## BiBaRb (P6_3/mmc, No. 194)
HSE06 results
computed minimum direct band gap: 0.50 eV

## K2CuMnF6 (Cmmm)
r2SCAN+U results
average volume per atom: 13.8 Å3/atom

## WMnMgBr7 (P2/c, No. 13)
r2SCAN+U+rVV10 results
formation energy from the elements: -1.12 eV per atom

## VNiTl2Cl6 (Fm-3m, No. 225)
r2SCAN+rVV10 results
bulk modulus B: 48 GPa

## OsOF3 (Cc, No. 9)
r2SCAN results
largest atom-resolved magnetic moment: 0.89 μB
magnetization: 0.00 T
lowest energy among non-FM spin configurations, referenced to FM: -176 meV per magnetic atom

## MnSr2As2 (Ibam, No. 72)
r2SCAN results
formation energy from the elements: -1.19 eV per atom

## CePtSn (P-62m)
r2SCAN results
average volume per atom: 23.2 Å3/atom
expt.: CePtSn (Pna21): volume = 23.07 Å³/atom (diffraction)

## ordered Hg0.25Cd0.75Bi (P2_1, No. 4)
r2SCAN results
average volume per atom: 32.2 Å3/atom